Simulation summary

Task: estimate the PBE result for MoCr2Si6 [C222] (+1% biaxial strain in the (001) plane, other dimensions held).
Answer: calculated E_g (direct) 0.374 eV

Task: estimate the PBEsol result for monoclinic ordered Hf0.5Zr0.5MoC2 [C2/m, monoclinic] ((001) in-plane biaxial strain of -2.4%).
Answer: longest Mo–neighbour distance in the first coordination sphere 2.288 Å and out-of-plane strain normal to (001) 1.826 %

Q: What does PBE give for beta-Zr [Im-3m, cubic]?
A: The volume per atom is 22.8 Å^3/atom.
In experiments on it, the volume is 23.72 Å³/atom (diffraction).

Q: What does PBE give for trigonal Pb2GeTe3 [P3m1, trigonal]?
A: The CBM effective mass is 0.17 mₑ.

Task: estimate the GW (G0W0 from PBEsol) result for tetragonal ordered AlP0.75As0.25 [P-4m2, tetragonal] ((001) in-plane biaxial strain of +0.75%).
Answer: calculated E_g 2.10 eV

Q: What does rVV10 give for cubic ReTe2 [Pa-3, cubic]?
A: The volume per atom is 24.4 Å^3/atom.

Q: What does HSE06@PBE give for Ga5AlAs6 [Cm]?
A: The calculated E_g is 1.01 eV.

Q: What does r2SCAN give for VTaO2Se2 [Cmmm]?
A: The largest local spin magnetic moment μ_spin is 1.843 μB.

Task: estimate the HSEsol result for monoclinic MnSiN2 [Cm, monoclinic] (under uniaxial strain of -4.5% in the [001] direction).
Answer: largest local spin magnetic moment μ_spin 3.891 μB

Q: What does PBEsol give for monoclinic AlGaIn4N6 [Cm, monoclinic] (uniaxially strained by +2% along [001], zero transverse strain)?
A: The calculated E_g (direct) is 0.282 eV.

Q: What does rigid-ion Morse (force field) give for Cu2ScAlO4 [P-3m1] (remark: without LO-TO splitting)?
A: The highest optical phonon frequency at Γ is 918 cm^-1.

Task: estimate the PET-OMat-S (machine-learned potential) result for Sr2NbTiO6 [P4/mmm] (+0.5% biaxial strain in the (001) plane).
Answer: strain energy 0.678 meV per atom and mean in-plane normal stress in the tension-positive convention 1.653 GPa

Q: What does PBE+U give for trigonal Ni3TiEu2 [P-3, trigonal]?
A: The ΔH_f is -0.05 eV atom⁻¹.

Task: estimate the PET-OMat-S (machine-learned potential) result for trigonal AlBNP [P3m1, trigonal].
Answer: lowest optical phonon frequency at Γ (imaginary shown as negative) 170.4 cm^-1

Task: estimate the r2SCAN result for tetragonal NbO2 [I41/amd, tetragonal] ((110) in-plane biaxial strain of -1.5%).
Answer: density of states N(E) averaged over approximately E_F ± 0.2 eV 0.230 states/eV per atom, strain energy 5.018 meV per atom and mean in-plane normal stress in the tension-positive convention -4.285 GPa

Task: estimate the r2SCAN result for rhombohedral FeBiO3 [R3m, rhombohedral] (at 12 GPa) (remark: doubtful).
Answer: largest local spin magnetic moment μ_spin 3.136 μB
As measured, FeBiO3 (R3c) at ambient pressure has an ordered moment of 3.8 μB (for Fe, approximate).